First-principles data

(100) monoclinic ZrVNi$_4$ surface (No. 12), 3.9-Å-thick slab / DFT (LDA) / near-Fermi-level density of states (DOS, window half-width ≈ 0.2 eV) 1.513 states/eV per atom
CaAlSi, film with its surfaces parallel to the (11-20) planes, approximately 10 Å thick, indexed in the ordered unit cell, with Mg on the outermost Ca sites / DFT (PBE) / electron work function 4.47 eV
(11-20) rhombohedral Sr$_2$NI surface (No. 166), 4.0-Å-thick slab / PBEsol+D3(BJ) / ionisation energy 2.47 eV
ScGe2NbO8 (I-4), neutral Ge vacancy (site 1 of 2), 24-atom cell, from the pure elements / DFT (PBE) (remark: doubtful: it includes the strain energy of another functional's geometry) / ΔE$_f$ 9.79 eV
tetragonal ZrO$_2$, point defect N$_{\mathrm{O}}$, doped with 6.25% nitrogen / HSE06@PBE / calculated maximum gap around the Fermi energy 3.021 eV / calculated energy separation between the highest filled and lowest empty states 1.655 eV / net μ$_{spin}$ per cell 1 Bohr magnetons / largest atomic spin magnetic moment 0.229 Bohr magnetons [observed: undoped ZrO2 (tetragonal, P42/nmc): band gap 5.8 eV]
orthorhombic SnHfGeSiO$_8$ (No. 47) / hybrid DFT (HSE06) (remark: doubtful: it includes the strain energy of another functional's geometry) / energy relative to the composition-weighted average of SnGe$_2$SiO$_8$ and SnHf$_2$SiO$_8$ in their Pmmm forms 62.45 meV/atom
LaLuO3 (P3m1), (11-20) surface, 3.8 Å film / DFT (PBE) / calculated direct band gap 3.062 eV [observed: LaLuO3 (Pnma): optical gap 5.6 eV (at an unstated temperature, on a single crystal)]
(100) orthorhombic TiFeB$_2$ surface (No. 31), 9.1-Å-thick slab / DFT (PBE) (remark: not the ground state) / magnetization M 0.17 μ_B/atom